First-principles data

formula, space group, system, theory, result, expt.
Cd5S3Se2, R3m, -, DFT-r2SCAN, lattice parameter a 4.226 Å; c lattice constant 51.84 Å, -
trigonal ordered W₀.₅Mo₀.₅Al₅, No. 149, "Cd incorporated on the Al sublattice (site 2 of 5), 1 in every 30 substituted", DFT-PBE, lattice parameter a 4.941 Å; c lattice constant 8.898 Å; mean distance between the dopant and its 12 nearest neighbours 2.857 Å; atomic volume change ΔΩ/Ω0 1.337 %, -
tetragonal PbSn₄SeTe₄, No. 139, "Sb incorporated on the Te sublattice (next to 6 Sn), Sb doping level: 25%", DFT-PBEsol, lattice parameter a 4.366 Å; c lattice constant 31.41 Å; mean distance between the dopant and its 6 nearest neighbours 3.081 Å; atomic volume change ΔΩ/Ω0 -1.978 %, -
MgCaO2, R-3m, "Li substituting for Ca, 1 in 7", DFT-PBEsol, lattice parameter a 3.152 Å; c lattice constant 15.58 Å; mean distance between the dopant and its 6 nearest neighbours 2.306 Å; atomic volume change ΔΩ/Ω0 -2.240 %, -
rhombohedral Rb₂Sn₂O₃, No. 166, -, DFT-PBEsol, lattice parameter a 6.114 Å; c lattice constant 14.87 Å; volumetric mass density 4.723 g/cm3; average nearest-neighbor distance 2.340 Å; Rb–neighbour distance averaged over the 6 closest atoms 3.050 Å, "a = 6.086, c = 15.101 Å (diffraction)"
tetragonal WGe₂, No. 139, -, DFT-PBEsol, lattice parameter a 3.306 Å; c lattice constant 8.196 Å; volumetric mass density 12.20 g/cm3; average nearest-neighbor distance 2.678 Å; shortest interatomic distance 2.671 Å, "a = 3.32, c = 8.192 Å (β, C11b MoSi2-type, high-pressure synthesised phase), density 12.1 g/cm³ (MoSi2 type, X-ray density, Ge-rich limit of homogeneity range, X-ray powder diffraction)"
rhombohedral CuI, No. 160, -, DFT-PBEsol, lattice parameter a 4.196 Å; c lattice constant 41.29 Å, -
trigonal Pb₃Se₂Te, No. 164, "Ga incorporated on the Pb sublattice (next to 3 Se and 3 Te), -1.5% biaxial strain in the (0001) plane (cubic {111}), 16.7% Ga substitution", DFT-PBEsol, lattice parameter a 4.324 Å; c lattice constant 10.62 Å; mean distance between the dopant and its 6 nearest neighbours 2.937 Å; atomic volume change ΔΩ/Ω0 -3.038 %, -
inverse spinel Mg₂SnO₄, No. 74, "Cu incorporated on the Mg sublattice (4-fold site), 1 in every 8 substituted", DFT-PBE, lattice parameter a 6.112 Å; lattice constant b 6.289 Å; c lattice constant 8.698 Å; mean distance between the dopant and its 4 nearest neighbours 2.034 Å; atomic volume change ΔΩ/Ω0 0.029 %, -
trigonal ordered Mg₀.₅Cd₀.₅Te, No. 156, -, DFT-PBEsol, lattice parameter a 4.576 Å; c lattice constant 7.462 Å, -
cubic ordered Ti₃Al₀.₂₅In₀.₇₅N, No. 229, "C incorporated on the N sublattice, C doping level: 25%", DFT-PBE, lattice parameter a 8.389 Å; mean distance between the dopant and its 6 nearest neighbours 2.109 Å; atomic volume change ΔΩ/Ω0 0.785 %, -
tetragonal CoAl₃, No. 123, -, DFT-r2SCAN, lattice parameter a 2.731 Å; c lattice constant 7.397 Å, -
HfTaN2, P-6m2, -, DFT-PBE, lattice parameter a 3.047 Å; c lattice constant 5.577 Å; volumetric mass density 14.35 g/cm3; average nearest-neighbor distance 2.229 Å; Hf–neighbour distance averaged over the 6 closest atoms 2.277 Å, -
tetragonal NbP, No. 109, -, DFT-PBE, lattice parameter a 3.345 Å; c lattice constant 11.46 Å, "a = 3.33, c = 11.38 Å (NbAs type)"
trigonal Hf₃CN₂, No. 164, "B incorporated on the N sublattice, B doping level: 5.56%", DFT-PBEsol, lattice parameter a 3.215 Å; c lattice constant 7.857 Å; mean distance between the dopant and its 6 nearest neighbours 2.279 Å; atomic volume change ΔΩ/Ω0 0.709 %, -
orthorhombic ordered Hf₀.₂₅Ti₀.₇₅Si, No. 47, -, DFT-PBEsol, lattice parameter a 3.650 Å; lattice constant b 4.263 Å; c lattice constant 7.638 Å; volumetric mass density 6.070 g/cm3; average nearest-neighbor distance 2.623 Å; Hf–neighbour distance averaged over the 12 closest atoms 2.794 Å, -
monoclinic ordered HfTa₀.₅Nb₀.₅C₂, No. 10, "B incorporated on the C sublattice (next to 3 Hf, 1 Nb and 2 Ta), B doping level: 12.5%", DFT-PBEsol, lattice parameter a 5.548 Å; lattice constant b 3.204 Å; c lattice constant 5.567 Å; mean distance between the dopant and its 6 nearest neighbours 2.283 Å; atomic volume change ΔΩ/Ω0 1.133 %, -
tetragonal NbPO₅, No. 129, "Si incorporated on the P sublattice, 1 in every 4 substituted", DFT-PBEsol, lattice parameter a 6.486 Å; c lattice constant 4.039 Å; mean distance between the dopant and its 4 nearest neighbours 1.622 Å; atomic volume change ΔΩ/Ω0 0.763 %, -
orthorhombic ordered Cd₀.₅Mg₀.₅BrI, No. 25, -, PBE+D3(BJ), lattice parameter a 4.223 Å; lattice constant b 4.232 Å; c lattice constant 12.01 Å, -
tetragonal CuO, No. 131, "Li incorporated on the Cu sublattice, 1 in every 16 substituted", DFT-PBE, lattice parameter a 2.944 Å; c lattice constant 5.154 Å; mean distance between the dopant and its 4 nearest neighbours 2.034 Å; atomic volume change ΔΩ/Ω0 -0.713 %, -
Cu2O, Pn-3m, "Pb substituting for Cu, 1 in 16", DFT-PBE, lattice parameter a 4.407 Å; mean distance between the dopant and its 2 nearest neighbours 2.420 Å; atomic volume change ΔΩ/Ω0 5.835 %, -
Sc2BiAlO6, R3, -, DFT-PBE, lattice parameter a 5.394 Å; c lattice constant 14.57 Å, -
SnGe2SSe2, P3m1, "Bi substituting for S, 1 in 4", DFT-PBEsol, lattice parameter a 3.945 Å; c lattice constant 10.27 Å; mean distance between the dopant and its 6 nearest neighbours 2.936 Å; atomic volume change ΔΩ/Ω0 2.741 %, -
trigonal Ge₆SiC, No. 156, -, DFT-PBEsol, lattice parameter a 3.803 Å; c lattice constant 12.56 Å, -
tetragonal ordered Si₀.₇₅Ge₀.₂₅, No. 115, -, DFT-r2SCAN, lattice parameter a 3.884 Å; c lattice constant 5.486 Å, -
Bi2S3, R-3m, -, r²SCAN+D3(BJ), lattice parameter a 4.014 Å; c lattice constant 28.04 Å; volumetric mass density 6.545 g/cm3; average nearest-neighbor distance 2.773 Å; mean interlayer distance 9.347 Å, Bi2S3 (Pnma): density 7 g/cm³
trigonal TiS₂, No. 164, -, PBE+D3(BJ), lattice parameter a 3.357 Å; c lattice constant 5.511 Å; volumetric mass density 3.457 g/cm3; average nearest-neighbor distance 2.408 Å; mean interlayer distance 5.511 Å, "a = 3.412, c = 5.695 Å, density 3.22 g/cm³ (293 K)"
zinc-blende Sn₀.₅Ge₀.₅, -, -, DFT-PBEsol, lattice parameter a 6.114 Å; volumetric mass density 5.562 g/cm3; average nearest-neighbor distance 2.647 Å; Sn–neighbour distance averaged over the 4 closest atoms 2.647 Å, -
tetragonal Hf₃Si₂, No. 127, "Zr incorporated on the Hf sublattice (6-fold site), 1 in every 18 substituted", DFT-r2SCAN, lattice parameter a 6.998 Å; c lattice constant 3.663 Å; mean distance between the dopant and its 6 nearest neighbours 2.778 Å; atomic volume change ΔΩ/Ω0 0.256 %, -
triclinic NbOI₂, No. 1, -, PBE+D3(BJ), lattice parameter a 3.891 Å; lattice constant b 7.512 Å; c lattice constant 7.824 Å, -
orthorhombic ordered Hf₀.₅Ti₀.₅O₂, No. 51, "Pd incorporated on the Ti sublattice, Pd doping level: 12.5%", DFT-PBEsol, lattice parameter a 3.891 Å; lattice constant b 3.884 Å; c lattice constant 10.00 Å; mean distance between the dopant and its 6 nearest neighbours 1.999 Å; atomic volume change ΔΩ/Ω0 0.287 %, -
triclinic ordered Si₀.₅Ge₀.₅, No. 1, -, DFT-PBEsol, lattice parameter a 5.166 Å; lattice constant b 7.569 Å; c lattice constant 14.57 Å, -